Simulation summary

The (100) surface of ZrTiO4 (space group I-4m2) (5.8 Å film) was studied in DFT-HSE06, where its computed smallest direct gap equals 4.464 eV. In experiments on bulk ZrTiO4 (alloy, Pbcn), the band gap is 3.65 eV (diffuse reflectance at room temperature). HfTiGe₂Si₂ (space group F222) was studied in r²SCAN+SOC, where its density of states within about 0.4 eV of the Fermi level equals 0.326 states/eV per atom. Within LDA (VWN), Hg2In (space group I4/mmm) is found to have a density of states within about 0.2 eV of the Fermi level of 0.346 states/eV per atom and a mean Fermi velocity of 12.89 10⁵ m/s. InGaNAs (space group P3m1) was studied in SevenNet-0 (machine-learned potential), where its formation energy equals 0.18 eV per atom. A sheet of In3GaTe4 (space group Pm) (2 layers) was studied in PET-MAD-S 1.6+D3(BJ) (machine-learned potential), where its cleavage energy equals 0.29 J/m². Within revTPSS, a (110) slab of silicon (Si) (9.6 Å slab, dangling bonds saturated with H) is found to have an ionization potential of 4.79 eV. Within DFT-PBE, the (100) surface of CoNiSi (space group Pmn21) (5.5 Å film) is found to have a density of states within about 0.2 eV of the Fermi level of 1.210 states/eV per atom. Within DFT-HSE06, the (110) surface of thortveitite (Sc2Si2O7) (space group C2/m) (15.2 Å film) is found to have a computed band gap of 6.11 eV. The (010) surface of Cu3AlIn2O6 (space group C2/m) (9.5 Å film) was studied in DFT-r2SCAN, where its ionization potential equals 4.09 eV. EuZn₂P₂(11-20) surface (space group P-3m1) (4.0 Å thin film) was studied in DFT-PBEsol, where its largest spin moment on one atom equals 6.745 μB. RhCoAl₂ (space group P4/mmm) was studied in PET-OMat-S (machine-learned potential), where its lowest optical phonon at the zone centre (negative if imaginary) equals 163.8 cm⁻¹. Within PET-OMat-S (machine-learned potential), the point defect Ag_Li in LiPt₃CdZn₃ (space group P-4m2) (1 in every 4 substituted) is found to have a substitution energy of 1.28 eV. In₃AsSb₂ (space group Imm2) was studied in DFT-PBE, where its lattice constant a equals 4.593 Å, its lattice constant b equals 13.77 Å, its lattice constant c equals 6.474 Å, its density equals 5.379 g/cm³, its mean distance to the nearest neighbour equals 2.749 Å and its shortest distance between two atoms equals 2.686 Å. Within DFT-PBE, MgGeTi2O6 (space group R3) is found to have a hole mass (harmonic mean over directions) of 6.379 m_e, a shear modulus (Hill average) of 38.66 GPa, a Young's modulus (Hill average) of 106.4 GPa, an elastic constant C13 of 91.30 GPa, an elastic constant C33 of 191.2 GPa and an elastic constant C44 of 35.96 GPa. Mo substituting for Nb in AlB2-type NbB2 (space group P6/mmm) (1 in 8) was studied in DFT-PBEsol, where its substitution energy equals 1.31 eV. Hf2Zr2CN3 (space group Cmmm) was studied in PBE+SOC (remark: doubtful: it includes the strain energy of another functional's geometry), where its energy of mixing from Hf4CN3 and Zr4CN3 in the Cmmm structure equals -6.172 meV/atom.